Benchmark for cubic CoZrF6 (Fm-3m)

Volume: calculated: DFT-LDA 15.5 Å³/atom; GGA-PBEsol 16.15 Å³/atom; PET-OMat-S (machine-learned potential) 16.86 Å³/atom; r²SCAN 16.41 Å³/atom; MACE-MPA-0 (machine-learned potential) 17.09 Å³/atom; GGA-PBE 16.8 Å³/atom; r²SCAN+rVV10 16.18 Å³/atom | lab: 15.93 Å³/atom (diffraction)
Lattice constant a: calculated: r²SCAN 8.05 Å; GGA-PBE 8.131 Å | lab: 8.021 Å (ordered ReO3 type, cubic, 298 K); 7.989 Å (diffraction)